First-principles data

Fr3FeF6 (110) (Fm-3m), thickness t = 10.1 Å by HSE06 -> calculated band gap 4.9 eV
matlockite-type BaFI (P4/nmm), (100) surface, 6.9 Å film by HSE06 -> calculated band gap 4.1 eV
Hf4SSe6Te (Cm), sheet, 1L nanosheet by HSE06+D3 -> calculated band gap 0.9 eV
AgCuAl3 (110) (I4mm), thickness t = 4.0 Å by HSE06 -> calculated band gap 0.0 eV
PbSn2ZnSe4 (P1) by sX-LDA -> calculated band gap 0.7 eV
ThNF (R-3m), (10-10) surface, 4.6 Å film by HSE06 -> calculated band gap 1.8 eV [experiment: bulk ThNF (R-3m): band gap = 3.0 eV (approximate experimental value)]
Zr5Ru (100) (C2/m), thickness t = 5.1 Å by r2SCAN+SOC -> calculated band gap 0.0 eV
CdHg2SeTe2 (C2) by GGA-PBEsol -> calculated band gap 0.6 eV